First-principles data

* PSF3 (Pmn21), at 1 GPa: r2SCAN+D3(BJ) V/N 16.7 Å3/atom
* InGa$_3$Te$_2$Se$_2$ (R3m), -0.5% biaxial strain in the (0001) plane: r2SCAN+D3(BJ) V/N 28.4 Å3/atom
* AgCuBi$_2$Se$_4$ (I$\bar{4}$), at 4 GPa: PBE0-1/3 V/N 27.8 Å3/atom
* LuNi$_4$Au (F$\bar{4}$3m): PET-OMat-S (machine-learned potential) V/N 13.7 Å3/atom
* Ba$_2$ZrGeO$_6$ (P4/mmm): MS0 V/N 13.5 Å3/atom
* CrHfAs$_2$ (P$\bar{3}$m1): optPBE-vdW V/N 18.6 Å3/atom
* GaAl3As3Sb (P3m1): PET-MAD-S 1.6 (machine-learned potential) V/N 24.5 Å3/atom
* SrPdAuSi$_2$ (F222): PET-OMat-S (machine-learned potential) V/N 19.4 Å3/atom
* La4Ga2SiGe5 (C2): HSE06 V/N 23.3 Å3/atom
* AlScIn$_2$N$_4$ (P2/m): PBEsol V/N 11.2 Å3/atom
* Rh$_3$Sb (I4/mmm): r2SCAN+rVV10 V/N 15.0 Å3/atom
* Cd5SSe3Te (R3m): LDA V/N 22.3 Å3/atom
* Cr4Zn (I4/m): HSE06 V/N 11.6 Å3/atom
* LaNiZnAl (R3m): OFR2 V/N 19.6 Å3/atom
* CsCl-type NiAl, -2% uniaxial strain along [110]: EAM (force field) V/N 11.3 Å3/atom; vs experiment: unstrained NiAl (Pm-3m): volume 11.96 Å³/atom (diffraction)
* InCu3O2 (R-3m), at 5 GPa: PBEsol V/N 14.3 Å3/atom
* chalcopyrite CuInSe2 (I-42d), +2.4% biaxial strain in the (110) plane: HSE06 V/N 25.6 Å3/atom; vs experiment: unstrained CuInSe2 (I-42d): volume 24.30 Å³/atom (293 K, diffraction)
* Ta$_2$MnFeRu$_4$ (I4/mmm): PET-OMat-S (machine-learned potential) V/N 14.7 Å3/atom
* YCoSi (P4/nmm): r²SCAN V/N 17.3 Å3/atom
* NbMo (Fd$\bar{3}$m): r2SCAN-L V/N 16.8 Å3/atom
* Hf$_4$N (Pm$\bar{3}$m): PBEsol+SOC V/N 17.7 Å3/atom
* B2 MgLa (Pm-3m): HSE06 V/N 31.6 Å3/atom; vs experiment: volume 31.29 Å³/atom (diffraction)
* MgZn$_4$O$_5$ (I$\bar{4}$m2): r²SCAN V/N 11.8 Å3/atom
* Mg$_4$CuZn (I422): N12 V/N 18.3 Å3/atom